DFT results

GGA-PBE run on Cu2GaBiSe4 [I-4] (remark: doubtful) finished: mean electron mass = 0.33 electron masses
GGA-PBEsol run on ordered Zr0.25Hf0.75Si [Pm], -2.4% biaxial strain in the (001) plane finished: density of states within about 0.2 eV of the Fermi level = 0.245 states/eV per atom
GGA-PBE run on NaBiF2Br2 [P4mm], +2% biaxial strain in the (001) plane finished: theoretical smallest direct gap = 1.718 eV
GGA-PBEsol run on Bi [P4/nmm] (remark: doubtful) finished: mean Fermi velocity = 13.48 10⁵ m/s
GFN1-xTB (tight binding) run on ordered Sn0.25Si0.25Ge0.5 [P-4m2], -3% uniaxial strain along [100] finished: lowest optical phonon at the zone centre (negative if imaginary) = 45.58 cm⁻¹
PBE+D3(BJ) run on AlB3N4 [Pmm2], at 1 GPa finished: volume = 10 Å³ per atom
GGA-PBE run on ScCuMn2S4 [P4/mmm], at 8 GPa finished: volume = 15 Å³ per atom
PET-OMat-S (machine-learned potential) run on Fe6PtAg [P4/mmm] (remark: doubtful: it relaxed to a cell whose proportions differ from the given one's by over 8%) finished: bulk modulus = 131 GPa
PBE+D3(BJ) run on SnO, two-dimensional crystal, +4% uniaxial strain along a shortest lattice vector finished: ionization potential = 5.4 eV
r2SCAN+rVV10 run on TaZn3 [Pm-3m] finished: volume = 15 Å³ per atom
GGA-PBE run on calcite-type MnCO3 (remark: not the ground state) finished: theoretical band gap = 1.9 eV
GGA-PBEsol run on Ti2Sn [P6_3/mmc], at 5 GPa finished: volume = 17 Å³ per atom [experiment: Ti2Sn (P63/mmc) at ambient pressure: volume 17.81 Å³/atom (diffraction)]
DFT-LDA run on TiSi5N8 [I-4] finished: theoretical band gap = 2.7 eV
PBE0 run on ordered SnZr0.5Ti0.5O3 [R3m] finished: theoretical band gap = 3.9 eV
DFT-LDA run on Cu5S3Se2 [R3m] finished: energy of formation = -0.1 eV per atom
GGA-PBE run on ordered Hf0.5Zr0.5O2 [P-4m2] finished: theoretical band gap = 4.3 eV